Simulation summary

cubic perovskite ZrBaO3, +0.5% [111] uniaxial strain by PET-OMat-S (machine-learned potential) => atomic volume 15.2 Å³ per atom; vs observed: unstrained ZrBaO3 (Pm-3m): volume 14.73 Å³/atom (diffraction)
InCd3 in Immm, No. 71 by DFT (PBEsol) => atomic volume 22.6 Å³ per atom
Ga8Fe4Sm in I4/mmm, No. 139 by DFT (PBE) => atomic volume 15.0 Å³ per atom
Al8Cu6IrRu in Cmmm, No. 65, +1% [100] uniaxial strain by DFT (PBE) => atomic volume 13.5 Å³ per atom
AlInCu2O4 in P-3m1, No. 164 by PBE+D3 => atomic volume 12.0 Å³ per atom
ZnLiC12 in P6/mmm, No. 191, +0.8% (11-20) biaxial strain by MACE-MPA-0 (machine-learned potential) (remark: doubtful: it relaxed to a cell whose proportions differ from the given one's by over 8%) => atomic volume 12.2 Å³ per atom
CdSe in P3_121, No. 152 by DFT (PBEsol) => atomic volume 24.5 Å³ per atom; vs observed: CdSe (P63mc): volume 28.05 Å³/atom (diffraction)
Ti2SrBaO6 in Cm, No. 8, -0.8% (010) biaxial strain by rigid-ion Morse (force field) (remark: doubtful) => atomic volume 12.3 Å³ per atom
Cu3Mn in Pm-3m, No. 221 by DFT (PBE) (remark: not the ground state) => atomic volume 12.8 Å³ per atom
VSi5C6 in P-4m2, No. 115, +1.5% [001] uniaxial strain by DFT (PBEsol) => atomic volume 10.6 Å³ per atom
TaV4CrO12 in Cmmm, No. 65 by PET-OMat-S (machine-learned potential) => atomic volume 10.7 Å³ per atom
RhRu in P2/m, No. 10, +1.5% (010) biaxial strain by DFT (PBE) => atomic volume 14.2 Å³ per atom
hcp K in P63/mmc by DFT (PBEsol) (remark: doubtful) => atomic volume 69.2 Å³ per atom; vs observed: K (Im-3m): volume 72.23 Å³/atom (78 K, diffraction)
ScB3N4 in Imm2, No. 44 by PBE+D3(BJ) => atomic volume 10.4 Å³ per atom
Sn2Si4C3Ge3 in Cm, No. 8, -1.2% (010) biaxial strain by DFT (PBEsol) => atomic volume 16.7 Å³ per atom
AlZr3 in Pm-3m, No. 221 by EAM (force field) => atomic volume 22.4 Å³ per atom; vs observed: volume 21.18 Å³/atom (diffraction)
Ge3Si5 in Cm, No. 8, +1.5% [100] uniaxial strain by PET-OMat-S (machine-learned potential) => atomic volume 21.8 Å³ per atom
ScInSi2O7 in C2, No. 5 by DFT (PBEsol) => atomic volume 11.7 Å³ per atom
ZnMg5O6 in C2/m, No. 12 by DFT (PBE) => atomic volume 9.7 Å³ per atom
InGaAsSb in Pmm2 by PET-MAD-S 1.6 (machine-learned potential) => atomic volume 28.6 Å³ per atom
SnPb2S2Se in Imm2, No. 44, +3% (001) biaxial strain by DFT (LDA) => atomic volume 25.8 Å³ per atom
TiTaNbNi9 in P4mm by DFT (PBE) => atomic volume 12.3 Å³ per atom
corundum-type V2O3 in R-3c, No. 167, +2% [1-100] uniaxial strain by PET-OMat-S (machine-learned potential) => atomic volume 10.8 Å³ per atom; vs observed: unstrained V2O3 (R-3c): volume 9.91 Å³/atom (diffraction)
AlGaIn2P4 in Cm, No. 8 by DFT (r2SCAN) => atomic volume 22.8 Å³ per atom